Calculated properties

[DFT (PBEsol)] SnGe2SiO8 (C2), -1.5% biaxial strain in the (100) plane: largest Ge–ligand distance in the first coordination shell = 1.759 Å, out-of-plane strain ε⊥ for the (100) orientation = 0.724 %
[DFT (PBEsol)] BaCaHf2O6 (No. 123) (remark: doubtful): mean nearest-neighbor separation = 2.209 Å, lattice parameter c = 8.213 Å, avg. NN distance at the Hf site (6 neighbors) = 2.054 Å
[HSE06 hybrid DFT] LiAlNb2O6 (Pmm2): theoretical band gap = 0.0 eV
[SevenNet-l3i5 (machine-learned potential)] ScBiO3 (No. 161): ΔHf = -2.4 eV/atom
[GFN1-xTB (tight binding)] TiN, -2.4% [111] uniaxial strain: E_strained − E_unstrained = 4.329 meV atom⁻¹, axial stress under uniaxial loading (tensile positive) = -6.712 GPa
[PW91] Hf2TiNbN4 (No. 47) (remark: doubtful: it includes the strain energy of another functional's geometry): ΔHf = -1.6 eV/atom
[vdW-DF-cx] HfVO4 (No. 166) (remark: doubtful: it includes the strain energy of another functional's geometry): ΔHf = -2.9 eV/atom
[DFT (PBEsol)] wurtzite LiF (No. 186): wavenumber of the lowest-lying optical phonon at the Brillouin zone centre (negative if imaginary) = 146.4 cm⁻¹
[DFT (PBEsol)] ordered Sn0.5Si0.5C (No. 186), -1.5% [11-20] uniaxial strain: mean transverse strain ε_trans = 0.286 %
[GFN1-xTB (tight binding)] PbSi5N8 (No. 6) (remark: doubtful): average electron effective mass = 1.62 mₑ
[r²SCAN+rVV10] ordered Cd0.5Zn0.5S (No. 46): directional harmonic mean hole mass ⟨1/mh*⟩⁻¹ = 0.408 mₑ
[rev-vdW-DF2] HgSSe4 (No. 31): mass density = 4.722 g/cc, mean nearest-neighbor separation = 2.391 Å, length of lattice vector a = 7.709 Å, lattice constant b = 7.085 Å, lattice parameter c = 7.063 Å, avg. NN distance at the Hg site (5 neighbors) = 2.884 Å
[SCAN] Li6CS (No. 187): volume per atom = 12 Å³ per atom
[r2SCAN meta-GGA] EuMg2Sb2 (No. 164): theoretical band gap = 0.0 eV
[r2SCAN meta-GGA] ordered Si0.5Sn0.5 (No. 44): volume per atom = 27 Å³ per atom
[DFT (PBEsol)] In2AlSb3 (C2221): polycrystalline shear modulus in the Voigt-Reuss-Hill approximation = 23.36 GPa, Young's modulus E in the Hill approximation = 59.98 GPa, VRH Poisson's ratio = 0.284, theoretical Vickers hardness (Hv, empirical model) = 3.527 GPa, isotropic aggregate VP = 3.830 km/s
[DFT (PBEsol)] GeSiN2O (Cm), -1% biaxial strain in the (001) plane: volume per atom = 13 Å³ per atom
[PET-OMat-S (machine-learned potential)] InGa3P3As (No. 8), under biaxial strain of -2% in the (001) plane: volume per atom = 22 Å³ per atom
[PET-MAD-S 1.6+D3(BJ) (machine-learned potential)] β-Cu2HgI4 (No. 121), -2.4% [110] uniaxial strain: volume per atom = 32 Å³ per atom [expt.: unstrained Cu2HgI4 (I-42m): volume = 32.45 Å³/atom (diffraction)]
[PET-OMat-S (machine-learned potential)] Ni (Fm-3m): volume per atom = 11 Å³ per atom [expt.: volume = 10.94 Å³/atom (diffraction)]
[PET-OMAD-S+D3(BJ) (machine-learned potential)] BaSrHf2O6 (No. 123), P4/mmm atomic arrangement with 33% mixed pairs: volume per atom = 14 Å³ per atom
[rVV10] WMoSTe3 (P3m1), -1% uniaxial strain along [1-100]: wavenumber of the lowest-lying optical phonon at the Brillouin zone centre (negative if imaginary) = 22.01 cm⁻¹
[DFT (PBE)] CrNbO4 (Cmcm) (remark: not the ground state): magnetic moment per atom = 0.5 μ_B/atom
[GFN1-xTB (tight binding)] B2NP (No. 156), under biaxial strain of +1% in the (11-20) plane: theoretical band gap = 1.0 eV
[MACE-MPA-0 (machine-learned potential)] Sn2Pb3Si3 (P3m1): polycrystalline shear modulus in the Voigt-Reuss-Hill approximation = 8.65 GPa, Young's modulus E in the Hill approximation = 24.25 GPa, C11 = 48.47 GPa, C12 = 31.86 GPa, C13 = 39.19 GPa, C33 = 61.80 GPa
[DFT (PBEsol)] TiSiO4 (P63), on the lattice of GeSiO4: mean nearest-neighbor separation = 1.641 Å
[DFT (PBEsol)] CaF2-type CoSi2: length of lattice vector a = 5.313 Å, mass density = 5.097 g/cc, mean nearest-neighbor separation = 2.301 Å [expt.: a = 5.367 Å (CaF2 type (C1), X-ray diffraction), density = 4.95 g/cm³ (cubic)]
[r²SCAN+rVV10] Ti2NF2Br (No. 47): electronic density of states near the Fermi level (within about 0.2 eV) = 0.351 states/eV per atom
[vdW-DF-cx] Mn2NiAuSb2 (No. 160): theoretical band gap = 0.0 eV
[PET-OMat-S (machine-learned potential)] Ge3SSeTe (No. 107) (remark: without LO-TO splitting): highest phonon wavenumber at q = 0 (without LO–TO splitting) = 240 cm⁻¹
[DFT (PBE)] AuCu2 (I4/mmm), +0.5% uniaxial strain along [110]: theoretical band gap = 0.0 eV
[DFT (PBEsol)] gamma-TiAl, pressurized to 6 GPa: volume per atom = 15 Å³ per atom